{"compound": "Co4Ca2B4ON", "space_group": "#65", "method": "r2SCAN", "formation energy [eV/atom]": -0.8}
{"compound": "Nb4B2SnTe", "space_group": "P-6m2", "system": "+2.4% uniaxial strain along [11-20], other dimensions held", "method": "r2SCAN", "mean distance to the nearest neighbour [Å]": 2.446, "shortest distance from B to its first shell of neighbours [Å]": 2.281, "longest distance from B to its first shell of neighbours [Å]": 2.312}
{"compound": "LaLuO3 (lanthanum lutetium oxide)", "space_group": "#31", "method": "r2SCAN", "mean electronic relative permittivity": 4.634, "long-wavelength refractive index (mean over directions)": 2.153}
{"compound": "Ge3S2Se2Te2", "space_group": "#156", "system": "in the Sn3S2Se2Te2 lattice", "method": "HSE06", "density of states within about 0.2 eV of the Fermi level [states/eV per atom]": 0.306}
{"compound": "YBr3 (yttrium bromide)", "space_group": "#148", "method": "BEEF-vdW", "formation energy [eV/atom]": -2.1, "measured": "formation enthalpy = -845.6 kJ/mol (298 K, solution calorimetry in 4 N HX)"}
{"compound": "Y2TeSe", "space_group": "R3m", "method": "r2SCAN", "lattice constant a [Å]": 4.109, "lattice constant c [Å]": 21.81, "density [g/cm³]": 6.004, "mean distance to the nearest neighbour [Å]": 2.913, "shortest distance from Y to its first shell of neighbours [Å]": 2.824, "longest distance from Y to its first shell of neighbours [Å]": 3.149}
{"compound": "VWS2Te2", "space_group": "P3m1", "method": "rVV10", "lowest optical phonon at the zone centre (negative if imaginary) [cm⁻¹]": 20.21}
{"compound": "AlNi6Zr", "space_group": "#123", "system": "P = 16 GPa", "method": "LDA", "volume [Å³/atom]": 11}
{"compound": "Ca2SrS3", "space_group": "#164", "method": "PBEsol+SOC", "computed smallest direct gap [eV]": 2.946}
{"compound": "Li5PS", "space_group": "#123", "method": "vdW-DF-cx", "hole mass (harmonic mean over directions) [m_e]": 0.453, "shear modulus (Hill average) [GPa]": 38.21, "Young's modulus (Hill average) [GPa]": 88.79, "elastic constant C11 [GPa]": 108.4, "elastic constant C12 [GPa]": -0.74}
{"compound": "CuGdO2", "space_group": "#194", "system": "ε_biax = -1% in the (0001) plane", "method": "PBEsol", "lattice constant a [Å]": 3.554, "lattice constant c [Å]": 11.33, "density [g/cm³]": 6.775, "mean distance to the nearest neighbour [Å]": 1.921, "shortest distance from O to its first shell of neighbours [Å]": 1.796, "longest distance from O to its first shell of neighbours [Å]": 1.796}
{"compound": "W2Ca3N6", "space_group": "#139", "method": "PET-OMat-S (machine-learned potential)", "remark": "without LO-TO splitting", "highest zone-center phonon [cm-1]": 901}
{"compound": "BaSrIn2O6", "space_group": "Fm-3m", "method": "TPSS", "formation energy [eV/atom]": -1.8}
{"compound": "V2TaN3", "space_group": "#123", "method": "HSE06", "lowest optical phonon at the zone centre (negative if imaginary) [cm⁻¹]": -240.8}
{"compound": "AgCaCl3", "space_group": "#162", "method": "PBEsol", "remark": "doubtful", "hole mass (harmonic mean over directions) [m_e]": 1.262}
{"compound": "Be4Se3O", "space_group": "#215", "method": "PBEsol", "volume [Å³/atom]": 14}
{"compound": "Mg6ZnAl", "space_group": "Amm2", "method": "r2SCAN+rVV10", "volume [Å³/atom]": 20}
{"compound": "AlNbO4 (aluminum niobate)", "space_group": "#30", "method": "DD-RSH-CAM", "computed smallest direct gap [eV]": 6.107}
{"compound": "scheelite-type lutetium orthovanadate", "space_group": "#88", "method": "HSE06", "computed band gap [eV]": 4.3, "measured": "LuVO4 (I41/amd): band gap = 3.76 eV (optical absorption)"}
{"compound": "SnInAg10", "space_group": "#12", "system": "ε_biax = +3% in the (001) plane", "method": "HSE06", "density of states within about 0.4 eV of the Fermi level [states/eV per atom]": 0.236, "mean in-plane stress, positive in tension [GPa]": 0.880}
{"compound": "AlBiS3", "space_group": "#11", "method": "r2SCAN", "computed band gap [eV]": 1.8}
{"compound": "Lu4TeS5", "space_group": "#6", "method": "HSE06", "volume [Å³/atom]": 26}
{"compound": "Ir4CaSrGe4", "space_group": "#65", "system": "ε_biax = +1.5% in the (001) plane", "method": "HISS", "volume [Å³/atom]": 19}
{"compound": "CaBaSi4", "space_group": "#119", "method": "r2SCAN+SOC", "density of states within about 0.2 eV of the Fermi level [states/eV per atom]": 0.294}
{"compound": "B2 cesium iodide", "system": "P = 2 GPa", "method": "LDA", "Poisson's ratio (Hill average)": 0.276, "longitudinal speed of sound in a polycrystal [km/s]": 2.876, "transverse speed of sound in a polycrystal [km/s]": 1.601, "elastic Debye temperature [K]": 156.4, "measured": "CsI (CsCl structure, Pm-3m) at ambient pressure: longitudinal speed of sound = 2.212 km/s (polycrystal, derived from elastic constants and density, VRH average); CsI (CsCl type, Pm-3m) at ambient pressure: Poisson's ratio = 0.26, transverse speed of sound = 1.276 km/s (286 K, Hill average from single-crystal constants, ultrasonic pulse); CsI (Pm-3m) at ambient pressure: Debye temperature = 101 K (calorimetric, approximate high-temperature limit)"}
{"compound": "CuAu-ordered CuInS2", "space_group": "P-4m2", "method": "PET-OMat-S (machine-learned potential)", "remark": "without LO-TO splitting", "highest zone-center phonon [cm-1]": 289, "measured": "CuInS2 (I-42d): highest zone-centre phonon = 328 cm⁻¹ (infrared spectroscopy)"}
{"compound": "KCsAs2O4", "space_group": "#5", "method": "SevenNet-0 (machine-learned potential)", "shear modulus (Hill average) [GPa]": 10.58, "Young's modulus (Hill average) [GPa]": 27.89, "Poisson's ratio (Hill average)": 0.318, "longitudinal speed of sound in a polycrystal [km/s]": 3.239, "transverse speed of sound in a polycrystal [km/s]": 1.673, "elastic Debye temperature [K]": 201.6}
{"compound": "In3Ga5N8", "space_group": "P3m1", "method": "PET-OMat-S (machine-learned potential)", "formation energy [eV/atom]": -0.2}
{"compound": "Sr2SeF2", "space_group": "I4/mmm", "method": "PBEsol", "static dielectric constant": 13}
{"compound": "Ta2MoIr", "space_group": "Fm-3m", "method": "GW (G₀W₀@PBEsol)", "computed band gap [eV]": 0.0}
{"compound": "Pb3SnF4Br4", "space_group": "#8", "method": "SOGGA", "hole mass (harmonic mean over directions) [m_e]": 0.450}
{"compound": "rock-salt strontium oxide", "method": "r2SCAN", "formation energy [eV/atom]": -3.0, "measured": "formation enthalpy = -591.1 kJ/mol"}